formula; symmetry; system; observed; functional; average volume per atom [Å^3/atom]
PbTaCSn; No. 160; -; -; rVV10; 23.5
WSnSSe₃; No. 156; -; -; PBE+D3(BJ); 21.6
NiPdRh4S8; F-43m; -; -; DFT-PBE; 17.0
Cs₂PdF₆; No. 225; -; volume 20.25 Å³/atom (diffraction); DFT-PBEsol; 19.9
sulvanite-type Cu₃TaSe₄; -; -; -; DFT-PBEsol; 21.9
SnNbGe2; P3m1; -; -; PET-OMAD-S (machine-learned potential); 26.3
GaVGe₂; No. 160; at a pressure of 3 GPa; -; PBE+D3(BJ); 15.8
ordered Zn₀.₂₅Cd₀.₇₅S₀.₇₅Se₀.₂₅; No. 1; P1 configuration, 42% heteroatomic pairs; -; SevenNet-0+D3(BJ) (machine-learned potential); 24.5